{"formula": "Fe₂K₂O₁₃V₄", "sg": "C2/m", "xc": "r2SCAN", "magnetic moment per atom [μB/atom]": 0.00}
{"formula": "Cl₄I₄SbV", "sg": "Pmmm", "xc": "r2SCAN+rVV10", "magnetic moment per atom [μB/atom]": 0.10}
{"formula": "Fe₃Ni₈Pt", "sg": "C2/m", "xc": "PBEsol", "magnetic moment per atom [μB/atom]": 1.19}
{"formula": "cubic perovskite strontium cobaltite", "xc": "PBEsol", "magnetic moment per atom [μB/atom]": 0.50, "measured": "net moment 0.5 μB/atom (on a bulk sample)"}
{"formula": "Co₂CuNi", "sg": "P6̄m2", "xc": "PBEsol", "magnetic moment per atom [μB/atom]": 1.00}
{"formula": "pyrophanite (manganese titanate)", "sg": "R3̄", "case": "+2.25% shear strain between [1-100] and [11-20]", "xc": "PBE", "magnetic moment per atom [μB/atom]": 0.00}
{"formula": "manganese nickel nitride", "sg": "P4̄m2", "xc": "PBE", "magnetic moment per atom [μB/atom]": 0.00}
{"formula": "FeMn₂Ni₄Pt", "sg": "Pmm2", "xc": "PBE", "magnetic moment per atom [μB/atom]": 1.37}
{"formula": "Ba2CoMoO6", "sg": "Fm-3m", "case": "+1% biaxial strain in the (001) plane", "xc": "PBEsol", "magnetic moment per atom [μB/atom]": 0.30}
{"formula": "B₂CoMn", "sg": "Pmn2₁", "case": "-1% uniaxial strain along [100]", "xc": "LDA", "magnetic moment per atom [μB/atom]": 0.49, "measured": "unstrained Co0.5Mn0.5B (alloy, Pnma): saturation moment per atom 0.4245 μB (VSM)"}
{"formula": "CdIMnP", "sg": "Cm", "case": "+2% biaxial strain in the (001) plane", "xc": "rSCAN", "magnetic moment per atom [μB/atom]": 0.00}
{"formula": "Fe₂HfSi₂", "sg": "Pbcm", "case": "-4.5% biaxial strain in the (100) plane, other dimensions held", "xc": "PBE", "magnetic moment per atom [μB/atom]": 0.18}
{"formula": "SnReS2Se2", "sg": "P3m1", "xc": "rev-vdW-DF2", "magnetic moment per atom [μB/atom]": 0.15}
{"formula": "manganese(II) iodide", "sg": "C2/m", "case": "-0.8% uniaxial strain along [010]", "xc": "PBE", "magnetic moment per atom [μB/atom]": 0.00}
{"formula": "CoFe₃Ni₇Pd", "sg": "Pmm2", "case": "-0.75% biaxial strain in the (001) plane", "xc": "PBEsol", "magnetic moment per atom [μB/atom]": 1.25}
{"formula": "orthorhombic gadolinium scandate", "case": "+3% biaxial strain in the (001) plane", "xc": "PBE", "magnetic moment per atom [μB/atom]": 1.40}
{"formula": "Co₅Ge₃Ni₃Si", "sg": "P3m1", "case": "at 12 GPa", "xc": "PBEsol", "magnetic moment per atom [μB/atom]": 0.07}
{"formula": "layered lithium nickel oxide", "sg": "R3̄m", "case": "+3.6% biaxial strain in the (0001) plane", "xc": "SCAN", "magnetic moment per atom [μB/atom]": 0.25}
{"formula": "Ni₅Pd₂", "sg": "R3̄m", "case": "spins ferromagnetic", "xc": "LDA", "magnetic moment per atom [μB/atom]": 0.57}
{"formula": "CaCu5-type Co₅La", "case": "-0.5% uniaxial strain along [1-100]", "xc": "PBEsol", "magnetic moment per atom [μB/atom]": 1.14, "measured": "unstrained Co5La (P6/mmm): saturation moment per atom 1.21 μB"}
{"formula": "CrLi₅Na₃O₆", "sg": "P6₃cm", "xc": "PBE+U", "magnetic moment per atom [μB/atom]": 0.13}
{"formula": "CdGdHgPt", "sg": "F4̄3m", "xc": "PBEsol+U", "magnetic moment per atom [μB/atom]": 1.82}
{"formula": "CoFeNi₂", "sg": "I4̄m2", "xc": "PBEsol", "magnetic moment per atom [μB/atom]": 1.35}
{"formula": "Ti3CrMo2N6", "sg": "P-6", "case": "-1.5% biaxial strain in the (0001) plane", "xc": "PBEsol", "magnetic moment per atom [μB/atom]": 0.02}